DFT results

| Formula | Symmetry | Case | Functional | Remark | Result | experiment |
|---|---|---|---|---|---|---|
| trigonal Sn3Ge8Si | P3m1, trigonal | - | MS-PBEl | doubtful: it includes the strain energy of another functional's geometry | formation enthalpy 0.10 eV per atom | - |
| tetragonal MgTiN2 | I4_1/amd, tetragonal | using the MgTaN2 cell parameters | MACE-MPA-0 (machine-learned potential) | - | min. optical phonon freq. at Γ (imag. as negative) -174.7 cm^-1 | - |
| rhombohedral GaAlNP | R3m, rhombohedral | biaxial ε∥ = -1%, (0001) plane | r2SCAN meta-GGA | - | cell volume per atom 15.3 Å^3/atom | - |
| Na2ZrO3 | Cmmm | - | DFT (PBEsol) | - | orientationally averaged electronic relative permittivity εr,∞ 3.789; orientationally averaged refractive index in the long-wavelength limit 1.946 | Na2ZrO3 (C2/c): refractive index 1.72 (at 589 nm, least principal value) |
| tetragonal TiPtO4 | I4_1md, tetragonal | - | SevenNet-l3i5 (machine-learned potential) | - | compression modulus 224 GPa | - |
| cubic barium metaplumbate | Pm-3m, cubic | - | SG4 | - | average DOS within approximately ±0.2 eV of the Fermi level 0.391 states/eV per atom | - |
| TaNbCN | Pmm2 | on the lattice of TaWCN | r2SCAN meta-GGA | - | electron-phonon coupling constant λ 0.456; electronic mean free path ℓ at 300 K 5.270 nm | - |
| ZnIn2S2Se2 | P1 | - | rSCAN | doubtful: it includes the strain energy of another functional's geometry | formation enthalpy -0.79 eV per atom | - |
| rhombohedral BaSrI2Cl2 | R3m, rhombohedral | - | r²SCAN+D3(BJ)-ATM | - | orientationally averaged electronic relative permittivity εr,∞ 3.174; orientationally averaged refractive index in the long-wavelength limit 1.782; linear birefringence (e-ray index minus o-ray index) -0.004 | - |
| rhombohedral Tl3VSeS3 | R3m, rhombohedral | - | DFT (PBEsol) | - | cell volume per atom 26.4 Å^3/atom | - |
| hexagonal PbCdSSe | P6_3mc, hexagonal | external pressure of 1 GPa | r²SCAN+rVV10 | without LO-TO splitting | top zone-centre optical mode 230 cm^-1 | - |
| tetragonal Ca2Mg3La | P4/mmm, tetragonal | - | DFT (PBEsol) | - | formation enthalpy -0.08 eV per atom | - |
| CaCu2 | Imma | - | SG4 | - | min. optical phonon freq. at Γ (imag. as negative) 100.1 cm^-1 | - |
| trigonal ScAlN2 | P3m1, trigonal | external pressure of 7.5 GPa | DFT (PBEsol) | - | calculated direct gap Eg,dir 3.323 eV | - |
| Sn2Te5 | C2/m | - | GW (G₀W₀@r²SCAN) | - | calculated VBM–CBM gap 0.76 eV | - |
| Ti3Co2Cu | P4/mmm | - | PBEsol+DMFT | - | largest screened d-shell local moment in the paramagnetic phase 0.420 μB; maximum instantaneous local moment of a d shell 1.654 μB; quasi-particle mass in units of the bare band mass 1.476 | - |
| orthorhombic Pb3CdTe4 | Pmmm, orthorhombic | biaxial ε∥ = +2%, (001) plane | GFN1-xTB (tight binding) | - | min. optical phonon freq. at Γ (imag. as negative) -41.40 cm^-1 | - |
| tetragonal YCo2SiSb | I4mm, tetragonal | - | r2SCAN meta-GGA | - | formation enthalpy -0.58 eV per atom | - |
| orthorhombic Ti3Sn | Pmmn, orthorhombic | using the Ti3Al cell parameters | r2SCAN meta-GGA | - | mean NN distance 2.777 Å; average of the 12 shortest interatomic distances from the Sn site 2.869 Å | - |
| rhombohedral AsAt3 | R-3, rhombohedral | - | rVV10 | - | orientationally averaged effective hole mass (harmonic average) 0.926 mₑ; shear modulus (VRH average) 9.37 GPa; Young's modulus (Voigt–Reuss–Hill average) 23.96 GPa; c11 34.53 GPa; c12 10.61 GPa | - |
| orthorhombic Cd2Hg2STe3 | Pmm2, orthorhombic | - | Stillinger-Weber (force field) | - | cell volume per atom 31.4 Å^3/atom | - |
| trigonal HgMg3SeTe3 | P3m1, trigonal | - | DFT (PBEsol) | - | cell volume per atom 31.8 Å^3/atom | - |
| rhombohedral Cs2SN2 | R-3m, rhombohedral | - | HSE06 hybrid DFT | - | formation enthalpy -0.60 eV per atom | - |
| Sc2N | P-3m1 | - | r2SCAN meta-GGA | - | cell volume per atom 16.2 Å^3/atom | - |
| orthorhombic RhPt3B4 | C222, orthorhombic | - | PET-OMat-S (machine-learned potential) | doubtful: the cell is unstable against strain in DFT | compression modulus 180 GPa | - |
| SiO2 | P6322 | - | r²SCAN+D3(BJ) | - | cell volume per atom 15.4 Å^3/atom | SiO2 (P3221): volume 12.54 Å³/atom (diffraction) |
| hexagonal Sc4InB2S | P-6m2, hexagonal | - | DFT (PBEsol) | - | compression modulus 86 GPa | - |
| Sc3As2S | P-3m1 | +1.2% biaxial strain in the (0001) plane | HSE06 hybrid DFT | - | average DOS within approximately ±0.2 eV of the Fermi level 0.252 states/eV per atom; strain energy per atom 3.217 meV per atom; mean biaxial stress (tension positive) 2.127 GPa | - |
| HfTi3Al2 | P-3m1 | - | HSE06 hybrid DFT | - | calculated VBM–CBM gap 0.00 eV | - |
| tetragonal Hf2VAu | P4/mmm, tetragonal | - | SevenNet-0 (machine-learned potential) | without LO-TO splitting | top zone-centre optical mode 176 cm^-1 | - |
| rhombohedral InGa5Sb6 | R3, rhombohedral | biaxial ε∥ = -2%, (0001) plane | DFT (PBEsol) | - | min. optical phonon freq. at Γ (imag. as negative) 33.87 cm^-1 | - |
| AgNi2InSb | P3m1 | - | r2SCAN meta-GGA | - | 300 K lattice-scattering resistivity in the basal plane 9.446 uOhm cm; c-axis ρe-ph at 300 K 27.19 uOhm cm; electron-phonon coupling constant λ 0.224; electronic mean free path ℓ at 300 K 12.24 nm | - |